{"compound": "Na2PdI6", "space_group": "#148", "method": "r2SCAN+D3(BJ)", "volume per atom [Å³ per atom]": 35}
{"compound": "Pt7Pd", "space_group": "#225", "method": "PET-MAD-S 1.6 (machine-learned potential)", "volume per atom [Å³ per atom]": 15}
{"compound": "Ba2DyBiO6", "space_group": "#225", "system": "at 4 GPa", "experimental value": "Ba2DyBiO6 (Fm-3m) at ambient pressure: volume = 15.81 Å³/atom (diffraction)", "method": "DFT (r2SCAN)", "volume per atom [Å³ per atom]": 16}
{"compound": "In2AsPO6", "space_group": "#160", "method": "DFT (r2SCAN)", "volume per atom [Å³ per atom]": 16}
{"compound": "anatase (TiO2)", "system": "-2% biaxial strain in the (001) plane", "experimental value": "unstrained TiO2 (I41/amd): volume = 11.35 Å³/atom (298 K, diffraction)", "method": "DFT (r2SCAN)", "volume per atom [Å³ per atom]": 11}
{"compound": "Ta5Nb4", "space_group": "#139", "system": "-3% uniaxial strain along [001]", "method": "DFT (r2SCAN)", "volume per atom [Å³ per atom]": 18}
{"compound": "CaCu2O2", "space_group": "I41/amd", "method": "DFT (PBEsol)", "volume per atom [Å³ per atom]": 13}
{"compound": "ReMoPAs3", "space_group": "Cm", "method": "PET-OMat-S (machine-learned potential)", "volume per atom [Å³ per atom]": 16}
{"compound": "Mo4AgGeC2", "space_group": "#187", "method": "r2SCAN+SOC", "volume per atom [Å³ per atom]": 14}
{"compound": "MoCoNi2Si5", "space_group": "#44", "method": "DFT (PBEsol)", "volume per atom [Å³ per atom]": 13}
{"compound": "CuInSn", "space_group": "#42", "method": "DFT (r2SCAN)", "volume per atom [Å³ per atom]": 21}
{"compound": "Tl2PbGe2Te4", "space_group": "#12", "method": "SevenNet-0 (machine-learned potential)", "volume per atom [Å³ per atom]": 33}
{"compound": "MoPd", "space_group": "#51", "system": "+1.5% biaxial strain in the (100) plane", "method": "DFT (PBEsol)", "volume per atom [Å³ per atom]": 15}
{"compound": "SmFe2C2", "space_group": "I4/mmm", "method": "hybrid DFT (HSE06)", "volume per atom [Å³ per atom]": 12}
{"compound": "Rb3BiAs6Se12", "space_group": "#147", "method": "DFT (PBEsol)", "volume per atom [Å³ per atom]": 30}
{"compound": "HfO", "space_group": "P-62m", "method": "DFT (r2SCAN)", "volume per atom [Å³ per atom]": 12}